Calculated properties

Task: estimate the r2SCAN+U result for Ra2NiNpO6 [Fm-3m].
Answer: magnetization M 0.30 μB per atom

Q: What does r2SCAN+rVV10 give for IrSb₅Y₁₀ [#26]?
A: The magnetization M is 0.14 μB per atom.

Q: What does r2SCAN+U give for CsCr(SO4)2 [P-3]?
A: The magnetization M is 0.25 μB per atom.
Measurements on it find a saturation moment per atom of 0.25 μB (powder, 1.8 K, magnetisation against field).

Q: What does r²SCAN give for Al₄NiPt₃Y₂ [#115]?
A: The magnetization M is 0.00 μB per atom.

Q: What does r²SCAN give for CrMnRh₂ [#65]?
A: The magnetization M is 0.00 μB per atom.

Task: estimate the r²SCAN result for FeCoNiZn [F-43m].
Answer: magnetization M 1.25 μB per atom

Q: What does r²SCAN give for ScY [#51]?
A: The magnetization M is 0.69 μB per atom.

Q: What does r²SCAN give for AgGe₂O₇Zr [#5]?
A: The magnetization M is 0.00 μB per atom.

Q: What does r²SCAN give for S₄Ta₂Ti [#12]?
A: The magnetization M is 0.00 μB per atom.

Task: estimate the r²SCAN result for Fe₁₄GeW [#65].
Answer: magnetization M 2.17 μB per atom

Task: estimate the r²SCAN result for FeSe₄Ta₂ [#12].
Answer: magnetization M 0.00 μB per atom

Task: estimate the r2SCAN+rVV10 result for Ce₂CsS₆ [#71].
Answer: magnetization M 0.11 μB per atom

Q: What does r2SCAN+U give for O₈Rb₃V₃ [#164]?
A: The magnetization M is 0.00 μB per atom.

Task: estimate the r²SCAN result for GaIrNi [#8].
Answer: magnetization M 0.20 μB per atom

Q: What does r²SCAN give for Co₃Pt₂V₃ [#47]?
A: The magnetization M is 0.29 μB per atom.

Task: estimate the r²SCAN result for Co₂Ge₂Lu [#139].
Answer: magnetization M 0.00 μB per atom

Q: What does r²SCAN give for LiN₂U [#141]?
A: The magnetization M is 0.00 μB per atom.

Q: What does r²SCAN give for Ca₂O₆RhZr [#14]?
A: The magnetization M is 0.10 μB per atom.

Task: estimate the r2SCAN+U result for CaO₃V [#2].
Answer: magnetization M 0.20 μB per atom

Q: What does r²SCAN give for Co₂Ge₄Zr₃ [#12]?
A: The magnetization M is 0.00 μB per atom.

Q: What does r2SCAN+U give for Bi2ZnFeO6 [R3]?
A: The magnetization M is 0.00 μB per atom.

Task: estimate the r2SCAN+U result for clinopyroxene CaFeGe₂O₆.
Answer: magnetization M 0.00 μB per atom

Q: What does r²SCAN give for strontium plutonate [#74]?
A: The magnetization M is 0.00 μB per atom.

Q: What does r2SCAN+rVV10 give for Tl2Ag2PuSe4 [C2/m]?
A: The magnetization M is 0.00 μB per atom.